Simulation summary

Ga2NbO8Ta (Cmmm, #65), under 6 GPa / mBEEF / atomic volume: 10.6 Å^3/atom
VN2S6 (R3) / r²SCAN+D3(BJ) / atomic volume: 17.1 Å^3/atom
MgCdZn4S6 (P3m1) / HSE06 / atomic volume: 21.2 Å^3/atom
Na2NiO2 (Immm, #71), -1% isotropic strain within the (100) plane / MACE-MPA-0 (machine-learned potential) / atomic volume: 13.2 Å^3/atom [experiment: unstrained Na2NiO2 (Cmc21): volume 11.84 Å³/atom (diffraction)]
Ni4Ta3 (I4/mmm, #139), -2% axial strain in the [100] direction / GGA-PBEsol / atomic volume: 13.5 Å^3/atom
CoNiPtSi6 (P3m1, #156) / OFR2 / atomic volume: 13.7 Å^3/atom
GeNiZr (P4/nmm, #129), under 10 GPa / r²SCAN / atomic volume: 14.9 Å^3/atom
MoN4TiZr2 (P2/m, #10), +3% isotropic strain within the (100) plane / r²SCAN / atomic volume: 11.3 Å^3/atom
InAl3SbAs3 (P3m1), +1% biaxial strain in the (0001) plane / GGA-PBEsol / atomic volume: 26.1 Å^3/atom
B2Pd2Pt (C2, #5) / r²SCAN / atomic volume: 12.2 Å^3/atom
C2H3P (Cmc2_1, #36), under 4.5 GPa / vdW-DF3-opt2 / atomic volume: 9.8 Å^3/atom
ZrCrSb (Pnma) / HSE06 / atomic volume: 20.1 Å^3/atom